HSE06+D3(BJ) run on 1T-PtS2 (No. 164), at 3 GPa finished: volume = 16.0 A^3/atom [expt.: PtS2 (P-3m1) at ambient pressure: volume = 18.26 Å³/atom (diffraction)]
r²SCAN+D3(BJ) run on V2MoS5Te (No. 156), lattice parameters set to W2MoS5Te values finished: DOS within ~0.2 eV of EF = 0.246 states/eV per atom, spin polarization around the Fermi energy = -70.28 %, maximum local spin moment = 0.985 μ_B
DFT-PBEsol run on Y2PdTe (No. 166) finished: DOS within ~0.2 eV of EF = 0.632 states/eV per atom, average Fermi velocity = 3.325 10⁵ m/s, shear modulus (VRH average) = 27.84 GPa, VRH-averaged elastic modulus E = 73.61 GPa, elastic stiffness c11 = 104.3 GPa, elastic stiffness c12 = 40.28 GPa
DFT (LDA) run on Al2Ir (C2/m) (remark: doubtful: it includes the strain energy of another functional's geometry) finished: heat of formation = -0.56 eV atom⁻¹
DFT-PBEsol run on Ba3La (No. 187), lattice parameters set to Ba3Sr values finished: mean nearest-neighbour (NN) spacing = 4.112 angstrom, average of the 12 shortest interatomic distances from the La site = 4.173 angstrom
DFT (r2SCAN) run on Au2Ga2SeS3 (No. 8) finished: ⟨ε∞⟩ = 6.342, orientationally averaged refractive index in the long-wavelength limit = 2.518
WC+SOC run on SbRh3 (No. 221), +1.2% isotropic strain within the (001) plane finished: theoretical band gap Eg = 0.00 eV
DFT (r2SCAN) run on ordered Mg0.5Cd0.5S (No. 123) finished: heat of formation = -1.19 eV atom⁻¹
DFT (r2SCAN) run on VMnGa (No. 107), -0.75% uniaxial strain parallel to [001] finished: volume = 12.5 A^3/atom
AM05+SOC run on RbSrIrH6 (No. 216) finished: theoretical min. direct gap = 2.868 eV
DFT-PBEsol run on Ba2PbS3 (No. 164) finished: shear modulus (VRH average) = 26.67 GPa, VRH-averaged elastic modulus E = 67.99 GPa, elastic stiffness c11 = 83.53 GPa, elastic stiffness c12 = 27.76 GPa, elastic stiffness c13 = 39.27 GPa
DFT (r2SCAN) run on Hf3Pd3Cu2AuIn3 (Imm2) finished: crystal density = 12.16 g/cm3, mean nearest-neighbour (NN) spacing = 2.781 angstrom, unit cell dimension a = 4.602 angstrom, cell length b = 13.80 angstrom, lattice constant c = 6.552 angstrom, average distance from Cu to its 8 nearest neighbors = 2.804 angstrom
PET-OMat-S (machine-learned potential) run on NaAsS2 (C2/c) (remark: without LO-TO splitting) finished: ω_max(Γ) = 358 cm-1
rSCAN run on Sc2GaAl3 (R-3m) (remark: doubtful: it includes the strain energy of another functional's geometry) finished: heat of formation = -0.57 eV atom⁻¹
hybrid DFT (HSE06) run on W2IrCo (I4/mmm) finished: lowest optical phonon frequency at Γ (imaginary shown as negative) = 135.7 cm-1
HSEsol run on CdPd5As (No. 123) finished: volume = 15.6 A^3/atom